First-principles data

Formula; Space group; System; Method; Remark; Result; observed
Ti2MoWC2; No. 156; (1,1) superlattice; DFT (LDA); -; electronic density of states near the Fermi level (within about 0.4 eV) 0.550 states/eV per atom; -
CdNiS2; No. 156; -; AM05; -; "electronic density of states near the Fermi level (within about 0.4 eV) 0.762 states/eV per atom; spin polarization around the Fermi energy -30.64 %; largest on-site spin moment 0.816 μ_B"; -
Ba2SnGeO6; No. 123; (2,2) superlattice; DFT-PBEsol; doubtful; electronic density of states near the Fermi level (within about 0.4 eV) 0.028 states/eV per atom; -
TaNbN2; No. 164; -; DFT-PBEsol; -; electronic density of states near the Fermi level (within about 0.4 eV) 0.189 states/eV per atom; -
K2La2BiSb; No. 44; (1,1) superlattice; LAK; -; electronic density of states near the Fermi level (within about 0.4 eV) 0.494 states/eV per atom; -
Nb2CO; No. 166; -; DFT-PBEsol; -; electronic density of states near the Fermi level (within about 0.4 eV) 0.345 states/eV per atom; -
Co2Pt3Ni3; No. 47; -; revPBE; -; "electronic density of states near the Fermi level (within about 0.4 eV) 1.304 states/eV per atom; spin polarization around the Fermi energy -60.68 %; largest on-site spin moment 1.879 μ_B"; -
Cu2Sb-type MnAlGe; P4/nmm; -; DFT-PBEsol; -; "electronic density of states near the Fermi level (within about 0.4 eV) 0.572 states/eV per atom; spin polarization around the Fermi energy -38.93 %; largest on-site spin moment 1.798 μ_B"; ordered moment 1.4 μB (powder, for Mn, neutron diffraction)
Ba2Ag2BiAs; No. 187; (1,1) superlattice; DFT-PBEsol; -; "electronic density of states near the Fermi level (within about 0.4 eV) 0.108 states/eV per atom; G_Hill 26.68 GPa; Hill Young's modulus EH 66.82 GPa; maximum zone-centre vibrational frequency of the computational cell 156.8 1/cm; ν (Hill average) 0.252; polycrystalline longitudinal elastic wave velocity vl 3.325 km s⁻¹"; -
TaHfVC2; No. 160; -; AM05; doubtful; electronic density of states near the Fermi level (within about 0.4 eV) 0.388 states/eV per atom; -
ZrN; No. 194; -; PW91; -; electronic density of states near the Fermi level (within about 0.4 eV) 0.273 states/eV per atom; -
Hf3O; P6322; -; revTPSS; -; electronic density of states near the Fermi level (within about 0.4 eV) 0.539 states/eV per atom; -
PdPtGeSi; No. 6; (1,1) superlattice; DFT-PBE; -; electronic density of states near the Fermi level (within about 0.4 eV) 0.259 states/eV per atom; -
BaSrPt2AsP; No. 156; (1,1) superlattice; DFT-PBEsol; -; electronic density of states near the Fermi level (within about 0.4 eV) 0.521 states/eV per atom; -
TaVN2; No. 44; -; revTPSS; -; electronic density of states near the Fermi level (within about 0.4 eV) 0.128 states/eV per atom; -
Zr2Ta2Si3Ge; Pm; -; rev-vdW-DF2; -; electronic density of states near the Fermi level (within about 0.4 eV) 0.488 states/eV per atom; -
ZrSnSe4; No. 65; -; DFT-PBE; -; electronic density of states near the Fermi level (within about 0.4 eV) 0.245 states/eV per atom; -
NbMoS4; No. 187; -; GFN1-xTB (tight binding); -; electronic density of states near the Fermi level (within about 0.4 eV) 0.468 states/eV per atom; -
Hf2MoWN4; No. 187; (1,1) superlattice; DFT-PBE; -; electronic density of states near the Fermi level (within about 0.4 eV) 0.448 states/eV per atom; -
ZrTiTa2Si3Ge; No. 6; (1,1) superlattice; optB88-vdW; -; electronic density of states near the Fermi level (within about 0.4 eV) 0.540 states/eV per atom; -
K2TlInO2Se2; No. 25; (1,1) superlattice; PBE+D3(BJ); -; electronic density of states near the Fermi level (within about 0.4 eV) 0.204 states/eV per atom; -
hcp Mg; -; -; DFT-PBEsol; -; electronic density of states near the Fermi level (within about 0.4 eV) 0.407 states/eV per atom; -
Li2Ag3Au3; No. 164; (2,2) superlattice; DFT-PBEsol; -; electronic density of states near the Fermi level (within about 0.4 eV) 0.246 states/eV per atom; -
MnCrRhCo; No. 129; (1,1) superlattice; RPBE; -; "electronic density of states near the Fermi level (within about 0.4 eV) 0.856 states/eV per atom; spin polarization around the Fermi energy 74.64 %; largest on-site spin moment 3.376 μ_B"; -
WCrN2; No. 194; -; DFT-PBE; -; electronic density of states near the Fermi level (within about 0.4 eV) 0.603 states/eV per atom; -
Pd2GeSi; No. 26; -; DFT-PBE; -; electronic density of states near the Fermi level (within about 0.4 eV) 0.280 states/eV per atom; -
AuAgInSn; No. 10; (2,2) superlattice; DFT-PBEsol; -; electronic density of states near the Fermi level (within about 0.4 eV) 0.354 states/eV per atom; -
TiSiS4; No. 65; -; LAK; -; electronic density of states near the Fermi level (within about 0.4 eV) 0.124 states/eV per atom; -
Ag2Ga2SeSTe2; P3m1; 2 + 2 superlattice; DFT-PBEsol; -; electronic density of states near the Fermi level (within about 0.4 eV) 0.374 states/eV per atom; -
HfNbCN; R3m; -; DFT-r2SCAN; -; electronic density of states near the Fermi level (within about 0.4 eV) 0.318 states/eV per atom; -
Li2MgAg; No. 123; (1,1) superlattice; vdW-DF; doubtful: it relaxed to a cell whose proportions differ from the given one's by over 8%; "electronic density of states near the Fermi level (within about 0.4 eV) 0.350 states/eV per atom; G_Hill 16.97 GPa; Hill Young's modulus EH 43.96 GPa"; -
Mn2CuCoSnGe; No. 187; (1,1) superlattice; DFT-PBEsol; -; "electronic density of states near the Fermi level (within about 0.4 eV) 0.758 states/eV per atom; spin polarization around the Fermi energy -24.07 %; largest on-site spin moment 2.934 μ_B"; -